CsInCl3 (space group I4/m), geometry optimized at the r²SCAN+rVV10 level / r2SCANh / calculated band gap 2.62 eV [experiment: optical gap = 2.9 eV (charge-ordered distorted double perovskite, 300 K, optical absorbance in diamond anvil cell)]
BaEr2ZnO5 (space group Pnma) / PBE0 (remark: 4f levels left out) / calculated least direct gap 5.45 eV
Cu2NiSn (space group Fm-3m) / r2SCAN+D4 / magnetic moment 0.00 μB/atom
LaRu4P12 (space group Im-3) / HSE06 hybrid DFT / lattice constant a 8.033 Å [experiment: a = 8.06 Å (filled skutterudite)]
chalcopyrite ZnSnAs2 / r2SCAN0 / elastic constant C33 103 GPa / elastic constant C44 50.5 GPa / elastic constant C66 50.2 GPa
demicheleite-(I) (BiSI) (space group Pnma), on the r2SCAN+rVV10 structure / HSE06 hybrid DFT (remark: it relaxed far from the starting structure) / calculated band gap 2.48 eV [experiment: band gap = 1.63 eV (band-edge photoluminescence peak at room temperature)]
demicheleite-(Br) (BiSBr) (space group Pnma) / PBE0 / lattice constant a 8.244 Å / lattice constant b 4.053 Å / lattice constant c 10.866 Å [experiment: a = 8.02, b = 4.01, c = 9.7 Å (diffraction, on the paper's own axes)]
γ-CuI (space group F-43m), geometry optimized at the r²SCAN+rVV10 level / HSE06 hybrid DFT (remark: on the structure from r²SCAN+rVV10, of the electrons alone, at long wavelengths) / refractive index 2.26 / birefringence 0.000 [experiment: refractive index = 2.346 (at 589 nm, 298 K)]
monteponite (CdO) / HSE06 hybrid DFT / calculated band gap 0.90 eV [experiment: optical gap = 2.5 eV]
shandite Co3Sn2S2 / PBE+U / longitudinal speed of sound 4.02 km/s / transverse speed of sound 2.15 km/s / Debye temperature 272 K
monoclinic GeP (space group C2/m) / DFT (PBEsol) / formation energy -0.02 eV/atom [experiment: formation enthalpy = -21 kJ/mol (298.15 K)]
beta-UO3 (space group P21) / rev-vdW-DF2 / calculated band gap 1.43 eV [experiment: band gap = 2.17 eV (experimental value quoted from Idriss)]
Cs2HgCl4 (space group Pnma) / DFT (PBE) / volume 39.5 Å³/atom [experiment: volume = 35.38 Å³/atom (diffraction)]
LiNO3 (space group R-3c) / RPBE / volume 11.1 Å³/atom
ZrSeS (space group P3m1), geometry optimized at the r²SCAN+rVV10 level / G₀W₀@HSE06 / calculated least direct gap 2.44 eV
auricupride (Cu3Au) / r2SCAN+rVV10 / volume 12.8 Å³/atom [experiment: volume = 13.08 Å³/atom (diffraction)]
Tl2S (space group R3) / vdW-DF2 (remark: it relaxed far from the starting structure) / calculated least direct gap 0.81 eV [experiment: band gap = 1.12 eV (anti-CdI2-type superstructure, optical absorption)]
LiBaB9O15 (space group R-3c) / vdW-DF-cx / formation energy -2.59 eV/atom
LaTe3 (space group Cmcm) / HSE06+D3 / Debye temperature 225 K [experiment: Debye temperature = 180.4 K (single crystal, calorimetric, relaxation calorimetry)]
K2NiF4-type Sr2RuO4 / r2SCAN meta-GGA / volume 13.7 Å³/atom [experiment: volume = 13.60 Å³/atom (diffraction)]
NaLuS2 (space group R-3m), geometry optimized with r2SCAN / an optimally tuned hybrid with spin-orbit coupling / calculated least direct gap 5.10 eV
Cs2Cd3Te4 (space group Ibam) / MS2 / lattice constant a 6.714 Å / lattice constant b 13.209 Å / lattice constant c 15.636 Å [experiment: a = 6.667, b = 13.01, c = 15.39 Å (diffraction, on the paper's own axes)]
monoclinic LaVO4 / vdW-DF2 / calculated least direct gap 3.34 eV
scheelite-type CaMoO4 (space group I41/a) / optB86b-vdW / formation energy -2.72 eV/atom [experiment: formation enthalpy = -1541.4 kJ/mol (single crystal, 298 K)]
1T-CrTe2 (space group P-3m1) / PBE+D3 (remark: D3 may have made this false) / longitudinal speed of sound 3.36 km/s / transverse speed of sound 1.84 km/s / Debye temperature 208 K
orthorhombic LaGaO3, geometry optimized with r2SCAN / G₀W₀@r2SCAN / calculated least direct gap 5.97 eV [experiment: band gap = 4.4 eV]
IrSb3 (space group Im-3), on the r2SCAN structure / DD-r2SCANH / calculated least direct gap 0.55 eV
PtSe2 (space group P-3m1) / HSEsol (remark: the highest polar mode's) / TO phonon at Γ 245 cm⁻¹
La2S3 (space group Pnma) / r2SCAN+D3 / lattice constant a 7.580 Å / lattice constant b 4.146 Å / lattice constant c 15.828 Å [experiment: a = 7.66, b = 4.22, c = 15.95 Å (diffraction, on the paper's own axes)]
Fe2(SeO3)3 (space group P63/m) / vdW-DF-cx / lattice constant a 7.852 Å / lattice constant c 7.349 Å [experiment: a = 7.872, c = 7.326 Å (293 K, diffraction)]
CsGdZnTe3 (space group Cmcm) / r2SCAN+rVV10, corrected for spin-orbit coupling / formation energy -1.29 eV/atom
BaFe12O19 (space group P63/mmc) / r2SCAN+U, harmonic (remark: without LO-TO splitting) / highest zone-center phonon 717 cm-1 [experiment: BaFe12O19 (M-type hexaferrite (magnetoplumbite), P63/mmc): highest zone-centre phonon = 720 cm⁻¹ (film, Raman scattering)]